Computed values

Crystal	Symmetry	System	Theory	Remark	Calculated band-gap energy [eV]	lab value
PdNb₂S₆	C2/m	-	optB88-vdW	-	0.00	-
Rb3NaAu2As2	Pm	-	HSE06	-	1.30	-
ZrCoNi₆	P4/mmm	-	PBEsol+SOC	-	0.00	-
CaCu₂ZnO₄	Pmmm	-	rev-vdW-DF2	-	0.00	-
Fe3Co2PtNi6	Pm	-	PBEsol	-	0.00	-
In₂SnS	P1	-	HSE06	-	0.00	-
Sb₈S₉	R-3m	-1.6% uniaxial deformation along [1-100]	r²SCAN+D3(BJ)	-	0.00	-
Pb	Im-3m	+1% uniaxial deformation along [001]	LDA	-	0.00	unstrained Pb (Fm-3m): band gap = 0 eV (a metal, no gap)
LuCuCdAs₂	P3m1	-	r²SCAN+D3(BJ)	-	0.19	-
Tc₃Si₂Te₆	P-31c	-	HSE06	doubtful: a missing or small moment may come from starting with too little spin, or none	0.00	-
C17H15NO4	P1	at 1.5 GPa	r²SCAN+D4	-	2.53	-
CsRbNa₂SeS	C2	-	HSEsol	-	2.97	-
AlBNP	C2/m	at 10 GPa	revM06	-	3.44	-
Ti₂Co₅NiAl₄	I4/mmm	+1.5% uniaxial deformation along [001]	HISS	-	0.00	-
Ti2PtSe6	C2/m	at 6 GPa	rVV10	-	0.00	-
chalcopyrite-type ZnSnP₂	-	ε_biax = +3% in the (110) plane	SG4	-	0.42	unstrained ZnSnP2 (I-42d): band gap = 1.69 eV (295 K, band-to-band photoluminescence)
Si₃H₁₀Cl₂N₂O₄	P-1	-	DD-RSH-CAM	-	8.78	-
InGa₇Se₅S₃	P3m1	under 4.5 GPa pressure	PBE0	-	2.20	-
Be₂Zn₅Se₂Te₅	R3m	-	HSE06	-	1.96	-
KBaP	F-43m	-2.4% biaxial strain in the (110) plane	GW (G0W0@r²SCAN)	-	2.02	-
Ga₆PAs₅	C2	+3% uniaxial deformation along [100]	QSGW	-	1.67	-
Ti₃In₅	Cmmm	-	r²SCAN+SOC	-	0.00	-
C₅H₅BrNO₄Re	P-1	under 1 GPa pressure	CAM-B3LYP	-	7.10	-
C₂H₃AgClN	P2₁/m	under 4.5 GPa pressure	DSH	-	5.57	-